Calculated properties

hexagonal TiMoGe2 (P-6m2), (010) facet, 4.5 Å film by PBE -> D(E) averaged from about 0.2 eV below to about 0.2 eV above E_F 1.030 states/eV per atom
cubic MnS2 (manganese disulphide) (Pa-3), (001) facet, 5.5 Å film by LDA -> maximum local spin moment 3.295 μ_B
tetragonal SnGeO2 (P4/nmm), neutral Li interstitial defect, 32-atom cell by rVV10 -> calculated largest spacing between adjacent energy levels near the Fermi level 0.886 eV, calculated gap between the highest occupied and lowest unoccupied levels 0.000 eV
monoclinic MgSn5O6 (Pm) by PBE+D3(BJ) -> volume 17.5 A^3/atom
trigonal MgCd2Te3 (P3m1), (11-20) facet, 7.0 Å film by HSE06@PBE -> IP 5.87 eV
orthorhombic VC (vanadium(IV) carbide) (Immm) by r²SCAN -> D(E) averaged from about 0.4 eV below to about 0.4 eV above E_F 0.520 states/eV per atom
tetragonal SiGeC2 (P4/mmm) by PBE -> volume 9.5 A^3/atom
hexagonal TaSe2 (tantalum(IV) selenide) (P6_3/mmc), free-standing 2D crystal, 2 layers by PBE+D3(BJ) -> average nearest-neighbor distance 2.596 Å, z_max − z_min of the atomic positions 9.726 Å, mean interlayer distance 6.360 Å
Zr3CN2 (P21/m) by optB88-vdW -> calculated band gap 0.00 eV
Sc4In3N7 (R-3m) by r²SCAN (remark: doubtful: it includes the strain energy of another functional's geometry) -> E_form -1.23 eV/atom
CoNiAl2 (P4/mmm), (110) surface, 7.9 Å film by PET-OMat-S (machine-learned potential) -> E_surf 1.76 J m-2
TaN (P-62m), (10-10) surface, 10.5 Å film by PET-MAD-S 1.6 (machine-learned potential) -> E_surf 3.46 J m-2
monoclinic TaNbW2Se3S5 (Pm) by r²SCAN+D3(BJ) -> D(E) averaged from about 0.4 eV below to about 0.4 eV above E_F 0.325 states/eV per atom, formation energy referenced to the Pmm2 phases of TaNbW2Se8 and TaNbW2S8 -3.214 meV atom⁻¹
orthorhombic AuCuSn2 (Imm2), (010) facet, 10.5 Å film by PBE -> E_surf 0.92 J m-2
WMo (Cmmm), (010) surface, 6.7 Å film by PBEsol -> D(E) averaged from about 0.2 eV below to about 0.2 eV above E_F 0.891 states/eV per atom
cinnabar-type CdTe (P3221), (10-10) surface, 5.3 Å film by PBEsol -> IP 5.12 eV [measured: CdTe (phase not stated): ionisation energy = 5.78 eV (photothreshold)]
AgCu2Sn (Cmcm), (001) surface, 6.6 Å film by BLYP (remark: doubtful) -> D(E) averaged from about 0.2 eV below to about 0.2 eV above E_F 0.376 states/eV per atom
trigonal Ga3ScAl2N6 (P31m) by MACE-MPA-0+D3(BJ) (machine-learned potential) -> G_H 89.70 GPa, aggregate Young's modulus Y (VRH) 228.7 GPa, elastic stiffness c11 309.9 GPa, elastic stiffness c12 135.1 GPa, elastic stiffness c13 85.45 GPa, elastic stiffness c33 297.1 GPa
monoclinic Ga2Al2AsSb3 (Pm) by PBEsol -> bulk modulus B_0 57 GPa
monoclinic Cu6Zn (C2/m), (100) facet, 15.4 Å film by PBEsol -> average nearest-neighbor distance 2.507 Å, height difference between the highest and lowest nuclei in the film 14.47 Å, minimum distance between any two atoms 2.471 Å
rhombohedral Al2TeSe (R3m), free-standing 2D crystal, 3 layers by LDA -> cleaving energy 0.15 J m-2
monoclinic BaPbBiSbS6 (Cm) by AM05 -> D(E) averaged from about 0.4 eV below to about 0.4 eV above E_F 0.275 states/eV per atom
orthorhombic In3P2As (Imm2), (010) facet, 18.9 Å film by revTPSS (remark: doubtful: it includes the strain energy of another functional's geometry) -> E_surf 0.58 J m-2
trigonal ZrSSe (P-3m1), free-standing 2D crystal, 2 layers by revPBE -> IP 6.29 eV
tetragonal Hf2ZrTiO8 (P-42m), Ta substitutional on Zr, 1 in 4 by PBEsol -> a-axis length 5.039 Å, unit-cell edge length c 5.011 Å, mean dopant-site bond length (CN = 8) 2.153 Å, volume change per atom -0.559 %
CdI2-type iron dibromide, free-standing 2D crystal, 4 layers by rVV10 -> D(E) averaged from about 0.2 eV below to about 0.2 eV above E_F 0.986 states/eV per atom, spin polarization near the Fermi level -100 %, maximum local spin moment 3.468 μ_B
zircon-type hafnium(IV) silicate by PBE -> volume 10.9 A^3/atom [measured: volume = 10.73 Å³/atom (diffraction)]
trigonal Cd2HgZnS4 (P3m1), neutral Hg-on-Cd antisite (site 2 of 2), 32-atom cell, from the pure elements by RPBE -> defect formation enthalpy ΔH_f 0.51 eV
rhombohedral YInO3 (yttrium indate) (R32), neutral In-site vacancy, 30-atom cell by r²SCAN -> average outward breathing displacement of the defect's nearest neighbours 0.320 Å, maximum host-atom displacement 0.410 Å
marcasite FeS2 (Pnnm), (010) surface, 5.4 Å film by HSE06 (remark: doubtful) -> IP 6.13 eV
orthorhombic NaGeNO (Pca2_1), (100) facet, 5.6 Å film by PBEsol -> calculated band gap 2.22 eV
MoReS2Se2 (P1), As substituting for S (site 4 of 4), 1 in 8 by LDA -> D(E) averaged from about 0.4 eV below to about 0.4 eV above E_F 0.331 states/eV per atom